DFT results

| Formula | Space group | Case | Functional | Volume [Å³/atom] | measured |
|---|---|---|---|---|---|
| β-Si3N4 | P63/m | +0.5% biaxial strain in the (0001) plane | GFN1-xTB (tight binding) | 11.4 | unstrained Si3N4 (P63/m): volume = 10.39 Å³/atom (150 K, diffraction) |
| LaPd2As2 | P4/mmm | - | PBE+U | 20.2 | - |
| GaB2Al3As6 | P31m | - | PET-OMat-S (machine-learned potential) | 20.1 | - |
| Ba2TiSnO6 | Fm-3m | - | SevenNet-0 (machine-learned potential) | 13.9 | - |
| fcc Ag | - | at 9 GPa | DFT-LDA | 15.1 | Ag (Fm-3m) at ambient pressure: volume = 17.05 Å³/atom (293 K, diffraction) |
| SnWO5 | I4mm | - | DFT (PBE) | 19.0 | - |
| VNbCN | P3m1 | -3% biaxial strain in the (0001) plane | DFT (PBEsol) | 9.2 | - |
| Ga2AlSb3 | I-4m2 | - | PET-OMat-S+D3(BJ) (machine-learned potential) | 28.9 | - |
| tetradymite-type Sb2SeTe2 | - | -1.5% uniaxial strain along [11-20] | DFT-LDA | 29.3 | unstrained Sb2SeTe2 (R-3m): volume = 30.32 Å³/atom (302 K, diffraction) |
| K2AgF4 | Cmmm | - | DFT (PBE) | 19.7 | K2AgF4 (Cmce): volume = 17.95 Å³/atom (200 K, diffraction) |
| ordered Hg0.8Zn0.2Te | I-4m2 | - | Stillinger-Weber (force field) | 32.5 | - |
| Li2TiMoO6 | P4/mmm | - | MACE-MPA-0 (machine-learned potential) | 11.8 | - |
| TaWMo2 | P2/m | +1% biaxial strain in the (001) plane | r2SCAN meta-GGA | 16.4 | - |
| Bi4Sb2Te5Se | P3m1 | +1% biaxial strain in the (0001) plane | PBE+D3(BJ) | 32.3 | - |
| ordered CoGe0.25Si0.75 | R3 | - | GFN1-xTB (tight binding) | 11.6 | - |
| C14 Laves phase TiFe2 | P63/mmc | +2% uniaxial strain along [11-20] | EAM (force field) | 13.4 | unstrained TiFe2 (P63/mmc): volume = 13.00 Å³/atom (diffraction) |
| BaMn2P2 | I4/mmm | - | SevenNet-0 (machine-learned potential) | 18.8 | - |
| BaSrTi2S6 | P-6m2 | - | PET-OMAD-S (machine-learned potential) | 21.4 | - |
| marcasite-type RuSb2 | Pnnm | - | PET-MAD-S 1.6 (machine-learned potential) | 21.6 | volume = 21.05 Å³/atom (diffraction) |
| NiAs-type SnCu | P63/mmc | - | r2SCAN meta-GGA | 18.6 | volume = 19.33 Å³/atom (diffraction) |
| ScSr2BiO6 | Imm2 | - | SevenNet-0 (machine-learned potential) | 14.6 | - |
| AuAg2CuIn | R3m | at 2 GPa | PET-MAD-S 1.6 (machine-learned potential) | 17.2 | - |
| Sr2PtO2S2 | Imm2 | +0.5% uniaxial strain along [001] | DFT (PBE) | 19.3 | - |
| orthorhombic SrSnO3 | Pnma | -1% uniaxial strain along [010] | rigid-ion Morse (force field) | 13.3 | unstrained SrSnO3 (Pnma): volume = 13.13 Å³/atom (diffraction) |
| InAlSe3 | P63/mmc | - | DFT (PBE) | 25.0 | - |
| Ga3Al2As2Sb3 | Imm2 | - | DFT (PBEsol) | 26.2 | - |
| KCu4Se3 | P4/mmm | - | revPBE | 20.9 | - |
| IrNiGe2 | Pmn21 | +3% biaxial strain in the (001) plane | DFT (PBE) | 15.4 | - |
| CuS | P42/mmc | -3% uniaxial strain along [110] | r²SCAN+D4 | 17.6 | unstrained CuS (P63/mmc): volume = 16.96 Å³/atom (295 K, diffraction) |
| ordered Cd0.5Zn0.5O | P3m1 | -0.75% biaxial strain in the (0001) plane | PET-OMAD-S+D3(BJ) (machine-learned potential) | 13.4 | - |
| Cu2PBr | R3m | - | DFT (PBE) | 20.2 | - |
| TiNbCN | R3m | - | rev-vdW-DF2 | 10.5 | - |